## orthorhombic tridymite (SiO2) (No. 20)
DFT-PBEsol results
V/N: 15 Å^3/atom
measured: volume 15.08 Å³/atom (diffraction)